crystal  symmetry  system  functional  remark  result  measured
Ag1 In1 Se2  R-3m, no. 166  -0.75% uniaxial strain along [1-100]  LDA  -  volume 21 Å³ per atom  unstrained Ag1 In1 Se2 (I-42d): volume = 27.27 Å³/atom (diffraction)
Fr1 Li3 S2  P-3m1, no. 164  -2% biaxial strain in the (10-10) plane  r2SCAN  -  volume 33 Å³ per atom  -
Pb2Ag2SeTeF2  P4mm  -  HSE06  -  density 8.396 g/cm³; avg. NN distance rNN 2.687 Å; a-axis length 4.218 Å; lattice parameter c 9.724 Å; average distance from the Pb site to its 4 nearest neighbors 2.571 Å  -
Cd2 Mg2 O5 Zn1  Imm2, no. 44  -  r2SCAN  -  density 5.183 g/cm³; avg. NN distance rNN 2.013 Å; a-axis length 3.325 Å; lattice parameter b 16.79 Å; lattice parameter c 4.807 Å; average distance between Zn and its 4 nearest neighbours 1.976 Å  -
As1 B2 Sb1  P-4m2, no. 115  +1.5% shear strain between [100] and [001]  TM  -  energy difference ΔE with respect to the unstrained lattice 1.307 meV per atom; τ 1.795 GPa  -
Pt1 Rh1 Ru1 W1  Pmmm, no. 47  -  PBEsol  -  density 17.01 g/cm³; avg. NN distance rNN 2.687 Å; a-axis length 3.766 Å; lattice parameter b 3.834 Å; lattice parameter c 3.940 Å; average distance from the W site to its 12 nearest neighbors 2.721 Å  -
PbCd4S3Se2  C2/m  -  PBEsol  doubtful: the gap is so narrow that the bands may be inverted  orientationally averaged effective hole mass (harmonic average) 0.370 mₑ  -
Zr2N2O  I4/mmm  -  r2SCAN  doubtful  κL along the c axis at room temperature 15.14 W/mK  -
C3 N1 Nb4  Fmm2, no. 42  -  r2SCAN+SOC  -  ΔEf -0.5 eV per atom  -
MgHgSn2As3P  P1  +0.75% biaxial strain in the (001) plane  HSE06  -  volume 27 Å³ per atom  -
Pb6 Si1 Sn1  P3m1, no. 156  -  PET-OMat-S (machine-learned potential)  without LO-TO splitting  highest-frequency Γ mode without LO–TO splitting 266 cm⁻¹  -
Ba2Ir2CoRhB4  C222  -  r2SCAN  -  ΔEf -0.5 eV per atom  -
Be1 Mg3 Se1 Te3  P3m1, no. 156  -  PBEsol  -  lowest optical phonon frequency at Γ (imaginary shown as negative) 29.67 cm⁻¹; relative permittivity εr (electronic contribution, averaged over directions) 5.924; long-wavelength refractive index n∞ averaged over polarisation directions 2.434  -
Au5 Sn1  C2, no. 5  -  AM05  -  ΔEf -0.1 eV per atom  Au5 Sn1 (ζ′, hcp, R32): formation enthalpy = -0.0601 eV/atom
Cd1 Hg1 Mg2 Te6 Zn2  P2, no. 3  +1.2% biaxial strain in the (001) plane  PET-OMat-S (machine-learned potential)  -  volume 30 Å³ per atom  -
Hg3 Se1 Te3 Zn1  Pmm2, no. 25  +2.4% biaxial strain in the (001) plane  r2SCAN  -  energy difference ΔE with respect to the unstrained lattice 4.537 meV per atom; mean biaxial stress (tension positive) 0.917 GPa  -